First-principles data

hexagonal WSi2 [P6_422], on the lattice of TaSi2
functional: DFT-PBE
modulus of rigidity (Hill average): 109.8 GPa
Young's modulus (Voigt–Reuss–Hill average): 265.5 GPa
C11: 264.9 GPa
C12: 43.39 GPa
C13: 107.0 GPa
C33: 370.2 GPa
lab value: unstrained WSi2 (I4/mmm): shear modulus 204 GPa, Young's modulus 468 GPa

tetragonal BiOBr [P4/nmm], +1.6% biaxial strain in the (001) plane
functional: PBE+D3(BJ)
mean atomic volume: 21.0 Å3/atom
lab value: unstrained BiOBr (P4/nmm): volume 20.64 Å³/atom (diffraction)

trigonal MgCdSe2 [P3m1]
functional: MACE-MPA-0 (machine-learned potential)
remark: without LO-TO splitting
top zone-centre optical mode: 251 cm⁻¹

triclinic Pb2BaAs2O8 [P1], -1% biaxial strain in the (010) plane
functional: SevenNet-l3i5 (machine-learned potential)
strain energy: 0.890 meV per atom
mean in-plane stress σ∥ (positive = tensile): -0.884 GPa